Simulation summary

## Au2SiTe4, (101) film, about 10 Å thick (on the ordered crystal's own axes), with S for the outermost Te
r2SCAN results
DOS within ~0.2 eV of EF: 0.490 states/eV per atom

## CeCoGe3, (100) film, ≈11-Å-thick layer
PBEsol results
vacuum work function: 4.07 eV

## Ca3InO (Pm-3m), point defect Na_Ca, dopant: Na, 16.7%
r2SCAN results
remark: doubtful: the k-mesh, or the interpolation on it, may be too coarse
average nearest-neighbor distance at the 2-coordinate dopant site: 2.689 Å

## ScMnAl (Imma)
r²SCAN+rVV10 results
DOS within ~0.4 eV of EF: 0.975 states/eV per atom

## VSnS3Te (P3m1), neutral Sn vacancy, 24-atom cell, from the pure elements
HSE06+D3(BJ) results
remark: doubtful: it includes the strain energy of another functional's geometry
E_f: 6.68 eV

## NiTl2PbO6 (C2), point defect V_O (q = 0) (site 2 of 3), 30-atom simulation cell
r²SCAN+rVV10 results
DOS within ~0.4 eV of EF: 0.223 states/eV per atom
DOS spin polarization near EF: -5.25 %
net spin magnetization integrated over the cell: 2 μ_B
maximum local spin moment: 1.563 μ_B

## germanium carbide (P6_3/mmc), point defect H_i (q = 0), 36-atom simulation cell
r²SCAN+rVV10 results
largest atomic shift in the host crystal: 0.205 Å

## rhombohedral perovskite LAO
optB88-vdW results
calculated largest Eg near the Fermi energy: 4.126 eV
calculated E_LUMO − E_HOMO: 4.126 eV
measured: band gap 5.6 eV (single crystal, optical measurement)

## WC-type ZrSe
r2SCAN results
lattice parameter a: 3.580 Å
c lattice constant: 3.626 Å

## Bi2Se2Te(100) slab (Immm), film thickness 10.6 Å
LDA results
ionization potential (IP): 5.20 eV

## chromium gallium carbide(11-20) slab (R-3m), film thickness 7.1 Å
HSE12 results
net spin moment: 1.34 μ_B/atom

## Be2Cd2Zn3S7 (Cm), point defect Zn_Be (q = 0) (site 1 of 2), 42-atom simulation cell
evGW@r²SCAN results
calculated largest Eg near the Fermi energy: 3.710 eV
calculated E_LUMO − E_HOMO: 3.710 eV

## ScPtGaAl (Cmc2_1)
r²SCAN-L results
remark: doubtful: it includes the strain energy of another functional's geometry
ΔHf: -0.92 eV atom⁻¹

## RbLiTe (P4/nmm)
HISS results
calculated largest Eg near the Fermi energy: 3.425 eV
calculated E_LUMO − E_HOMO: 3.425 eV

## NiAu2Zn3, (101) film, thickness t ≈ 9 Å (ordered-cell indices), Ag substitution at the outermost Au sites
r2SCAN results
DOS within ~0.2 eV of EF: 0.313 states/eV per atom

## calcium nitride bromide (R-3m)
LDA results
remark: doubtful: it includes the strain energy of another functional's geometry
ΔHf: -1.77 eV atom⁻¹

## palladium silicide (P-62m)
HSE06 results
incompressibility: 197 GPa

## protactinium dioxide (Fm-3m), point defect Gd_Pa, 1 in every 8 substituted
HSE06 results
remark: doubtful
substitutional energy: -3.73 eV

## TiTa (P4/mmm), point defect V_Ta (q = 0) (14-fold site), 32-atom simulation cell
r2SCAN results
largest atomic shift in the host crystal: 0.341 Å

## Sc5Si2Sb (Fmmm), Hf substituting for Sc (9-fold site), 1 in 20
r²SCAN+D3(BJ)-ATM results
DOS within ~0.4 eV of EF: 1.082 states/eV per atom

## Li3YAs2(10-10) slab (P-3m1), film thickness 10.9 Å
HSE06 results
ionization potential (IP): 4.21 eV

## RuAl2(101) slab (I4/mmm), film thickness 5.9 Å
HSE06 results
remark: doubtful: the k-mesh, or the interpolation on it, may be too coarse
vacuum work function: 4.31 eV

## Mg8YAg4 (C2/m), point defect Mg_Ag (q = 0), 26-atom simulation cell
HSE06 results
DOS within ~0.4 eV of EF: 0.426 states/eV per atom

## ScPtAgIn (F-43m)
r2SCAN results
ΔHf: -0.72 eV atom⁻¹

## In2GaAlO6 (P1), point defect V_In (q = 0) (4-fold site), 30-atom cell, μi = μi(pure element)
MACE-MPA-0 (machine-learned potential) results
E_f: 6.78 eV

## MgCr5Se8 (F-43m)
PBEsol results
net spin moment: 1.14 μ_B/atom

## IrCo (Pnma)
HISS results
net spin moment: 1.62 μ_B/atom

## Co3Ni4 (I4/mmm), Ag substituting for Ni (site 2 of 2), 25% Ag
PBEsol+DMFT results
largest persistent d-electron local moment in the paramagnet: 1.421 μ_B
largest instantaneous d-electron local moment: 1.788 μ_B

## V3Ga2N (P4_132), point defect Cl_N, 1 in every 4 substituted
HSE06 results
DOS within ~0.4 eV of EF: 0.407 states/eV per atom

## Ta5WAl2C4 (P-3m1), point defect B_i (q = 0), 48-atom cell, μi = μi(pure element)
HSE06 results
remark: doubtful: it includes the strain energy of another functional's geometry
E_f: 2.19 eV

## Ca4MgSe5 (R-3m), point defect Mg_Ca (q = 0) (site 2 of 2), 30-atom cell, μi = μi(pure element)
BEEF-vdW results
remark: doubtful: it includes the strain energy of another functional's geometry
E_f: 1.70 eV

## ThIn2PbTe4 (P2/m), point defect Br_Te (next to 3 In, 2 Pb and 1 Th), 1 in every 16 substituted
HSE06 results
remark: doubtful: a hybrid seldom loses a moment, so this one has probably kept a false state from its start
calculated largest Eg near the Fermi energy: 0.832 eV
calculated E_LUMO − E_HOMO: 0.000 eV
net spin magnetization integrated over the cell: 0.000 μ_B
maximum local spin moment: 0.000 μ_B